Simulation summary

- Ga3P2As (11-20) surface in P3m1, 7.8 Å film: PBEsol VBM depth below vacuum 5.2 eV
- ordered Na0.5Li0.5Pd3 in C2/m, Pt substitutional on Pd (next to 3 Li, 1 Na and 8 Pd), under +2% of biaxial strain in the (001) plane ({101} on the underlying tetragonal axes), 16.7% Pt: rSCAN electronic density of states near the Fermi level (within about 0.4 eV) 0.922 states/eV per atom
- fluorite strontium difluoride: PET-MAD-S 1.6 (machine-learned potential) volume 16 Å³/atom [experimental value: volume = 15.54 Å³/atom (diffraction)]
- LaSnPb2 in P4/mmm: r2SCAN modulus of rigidity (Hill average) 24.89 GPa, Young's modulus (Voigt–Reuss–Hill average) 64.78 GPa, Poisson's ratio (Voigt–Reuss–Hill average) 0.302, longitudinal acoustic velocity (polycrystalline average) 3.037 km s⁻¹, transverse acoustic velocity v_T in polycrystalline form 1.619 km s⁻¹, elastic-constant Debye temperature T_D 174.5 K